Simulation summary

Formula & Symmetry & Case & experimental value & Method & Result \\
\hline
brownmillerite-type dicalcium aluminate & - & - & - & DFT-r2SCAN & lattice thermal conductivity along a at 300 K by the Boltzmann equation in r2SCAN 4.64 W/(m K); lattice thermal conductivity along b at 300 K by the Boltzmann equation in r2SCAN 5.50 W/(m K); lattice thermal conductivity along c at 300 K by the Boltzmann equation in r2SCAN 6.24 W/(m K); free path beyond which half of the heat is carried at 300 K by the Boltzmann equation in r2SCAN 31.7 nm; mean lattice thermal conductivity with one isotope of each element at 300 K by the Boltzmann equation in r2SCAN 5.47 W/(m K); share of the heat-carrying phonons' scattering that is by four-phonon collisions at 300 K by the Boltzmann equation in r2SCAN 10.9 % \\
monoclinic Cs₂BiSc₅Te₁₀ & C2/m & temperature: 300 & - & Boltzmann equation in PET-MAD, on a structure that the potential relaxed and DFT didn't & share of the lattice thermal conductivity that is tunnelling between modes at 300 K by the Boltzmann equation in a learned potential 12.41 %; share of the heat-carrying phonons' scattering that is by four-phonon collisions at 300 K by the Boltzmann equation in a learned potential 9.4 %; free path beyond which half of the heat is carried at 300 K by the Boltzmann equation in a learned potential 21.3 nm; lattice thermal conductivity along a at 300 K by the Boltzmann equation in a learned potential 0.48 W/(m K); lattice thermal conductivity along b at 300 K by the Boltzmann equation in a learned potential 1.56 W/(m K); lattice thermal conductivity along c at 300 K by the Boltzmann equation in a learned potential 0.85 W/(m K) \\
rhombohedral Ba₂Cu₃ & R-3m & - & - & r2SCAN+rVV10 & volume 28.3 Å³/atom \\
gallium nitride (GaN) & - & - & longitudinal speed of sound = 7.8 km/s (from the single-crystal elastic constants), transverse speed of sound = 4.444 km/s (single crystal, average of measured single-crystal elastic constants), Debye temperature = 653 K (single crystal, from elastic constants, average of measured single-crystal elastic constants) & r2SCAN, from the elastic constants & longitudinal sound speed of a polycrystal 7.56 km/s; shear sound speed of a polycrystal 4.32 km/s; Debye temperature from the elastic constants 635 K \\